According to PET-OMAD-S (machine-learned potential), Al2GaSb3 (space group P3m1) (uniaxially strained by +1.2% along [0001]) has a volume per atom of 29 Å^3/atom. At the r2SCAN meta-GGA level, Al2InAs3 (space group P3m1) shows a volume per atom of 25 Å^3/atom. According to DFT-LDA, Ag3HfC (space group Pm-3m) has a volume per atom of 15 Å^3/atom. At the PBEsol+U level, strontium nickel molybdate (Sr2NiMoO6) (space group I4/m) (remark: not the ground state) shows a volume per atom of 12 Å^3/atom. Measurements on Sr2NiMoO6 (I4/m) find a volume of 12.16 Å³/atom (diffraction). According to MS2, VTiSi2 (space group Cmmm) (+3% uniaxial strain along [001]) has a volume per atom of 14 Å^3/atom. At the r2SCAN meta-GGA level, aluminum nitride (AlN) shows a volume per atom of 10 Å^3/atom. As measured, it has a volume of 10.43 Å³/atom (diffraction). At the GGA-PBEsol level, V2Cs4S5 (space group Cm) ((010) biaxial strain, ε = -2.4%) shows a volume per atom of 38 Å^3/atom. According to PET-MAD-S 1.6 (machine-learned potential), TiSnPb2O6 (space group P4mm) (uniaxially strained by +2.4% along [110]) has a volume per atom of 13 Å^3/atom. At the GGA-PBEsol level, Ga3Ta2 (space group P4/m) shows a volume per atom of 16 Å^3/atom. According to GGA-PBE, Sn6Mn6Ho (space group P6/mmm) has a volume per atom of 18 Å^3/atom. At the MACE-MPA-0 (machine-learned potential) level, Ti2PtNiSi4 (space group Pm) (+0.8% biaxial strain in the (001) plane) shows a volume per atom of 15 Å^3/atom. According to r²SCAN+rVV10, In4C2Ge (space group R3m) has a volume per atom of 20 Å^3/atom.